Computed values

TiBe12 (space group I4/mmm) was studied in optB86b-vdW, where its heat of formation equals -0.14 eV per atom.
Within r²SCAN+rVV10, cubic GdPdBi (space group F-43m) is found to have a lattice parameter a of 6.694 Å. Experiment gives GdPdBi (F-43m) a = 6.68 Å (single crystal, XRD on crystal facets).
Within rVV10, rock-salt YbS (space group Fm-3m) is found to have a mean atomic volume of 22.0 Å³ per atom. Measurements on it find a volume of 22.87 Å³/atom (diffraction).
trirutile-type NiTa2O6 was studied in r²SCANh, where its calculated minimum direct energy gap equals 4.21 eV.
cubic YbCd6 (space group I23) was studied in revPBE+D3, where its lattice parameter a equals 15.419 Å. Measurements on it find a = 15.638 Å (diffraction).
Within r2SCAN, orthorhombic BaMnF4 (space group Cmc21) is found to have an energy required to separate the solid into free neutral atoms of 5.01 eV per atom.
Within LAK, alpha-SeO2 is found to have a calculated minimum direct energy gap of 4.49 eV.
NaI (space group Fm-3m) was studied in PBE, where its Γ-point TO mode frequency equals 103 1/cm. In experiments on NaI (Fm-3m), the zone-centre TO phonon is 117 cm⁻¹ (infrared reflectivity oscillator fit).
triclinic Pb2V2O5(SeO3)2 (space group P-1) was studied in LAK, where its lattice parameter a equals 6.925 Å, its cell parameter along the b axis equals 7.263 Å, its c-axis lattice parameter equals 10.006 Å, its α equals 96.71 deg, its β equals 93.34 deg and its angle between the a and b axes equals 95.32 deg.
Within r2SCAN, spinel MnFe2O4 is found to have a mean atomic volume of 10.8 Å³ per atom. Experiment gives MnFe2O4 (Fd-3m) a volume of 10.96 Å³/atom (diffraction).
kosmochlor (NaCrSi2O6) was studied in r²SCAN+D3, where its mean atomic volume equals 10.4 Å³ per atom. Measurements on it find a volume of 10.46 Å³/atom (diffraction).
wurtz-kesterite Li2ZnSnSe4 (r²SCAN-relaxed geometry) was studied in QSGW with the vertex, where its calculated minimum direct energy gap equals 3.30 eV. As measured, it has a band gap of 2.0 eV (powder, diffuse reflectance).
Within rev-vdW-DF2, tetragonal Na3SbS4 is found to have a heat of formation of -0.82 eV per atom.
triclinic CuWO4 (space group P-1) was studied in r²SCANh, where its lattice parameter a equals 4.718 Å, its cell parameter along the b axis equals 4.862 Å, its c-axis lattice parameter equals 5.859 Å, its α equals 87.98 deg, its β equals 82.02 deg and its angle between the a and b axes equals 87.05 deg. Measurements on it find a = 4.709, b = 5.845, c = 4.884 Å (triclinic cuproscheelite, powder x-ray diffraction, on the paper's own axes).
bixbyite Y2O3 was studied in RPBE, where its elastic tensor component C33 equals 199 GPa, its elastic tensor component C44 equals 66.7 GPa and its elastic tensor component C66 equals 66.7 GPa. Measurements on it find a C44 of 74.6 GPa (cubic).
Within r²SCAN+D4, cubic ScF3 is found to have an ε(0) of 7.4.
Within MS2, monoclinic Li2In2GeSe6 (space group Cc) is found to have a mean atomic volume of 26.1 Å³ per atom. Experimentally, Li2In2GeSe6 (Cc) has a volume of 25.68 Å³/atom (296 K, diffraction).
Within r²SCAN0, monoclinic GdCd4O(BO3)3 (space group Cm) is found to have a calculated minimum direct energy gap of 4.93 eV.
cubic Ca3Fe2Si3O12 (space group Ia-3d) was studied in r2SCAN, where its calculated band-gap energy equals 2.02 eV.
Within r²SCANh, C15 ZrFe2 is found to have a site-resolved spin magnetic moment of Zr of 0.90 Bohr magnetons and a site-resolved spin magnetic moment of Fe of 2.89 Bohr magnetons. Measurements on it find an ordered moment of -0.32 μB (single crystal, for Zr, 4.2 K, polarized and unpolarized neutron diffraction) and an ordered moment of 1.56 μB (MgCu2 type, for Fe).
Within PBEsol, HfAu3 (space group Pmmn) is found to have a mean atomic volume of 17.6 Å³ per atom.
Within HSEsol, alpha-BiB3O6 (space group C2) is found to have a lattice parameter a of 6.981 Å, a cell parameter along the b axis of 5.157 Å, a c-axis lattice parameter of 6.513 Å and a β of 105.25 deg. Experiment gives it a = 7.12, b = 4.995, c = 6.508 Å (four-circle X-ray diffraction, on the paper's own axes).
Within vdW-DF3-opt2, body-centered orthorhombic BeH2 is found to have a lattice parameter a of 4.055 Å, a cell parameter along the b axis of 8.913 Å and a c-axis lattice parameter of 7.601 Å. In experiments on it, a = 4.16, b = 9.082, c = 7.707 Å (diffraction, on the paper's own axes).
Within vdW-DF-cx, rock-salt LaSe (space group Fm-3m) is found to have a heat of formation of -2.04 eV per atom. Experiment gives it a formation enthalpy of -405 kJ/mol (cubic, 298 K).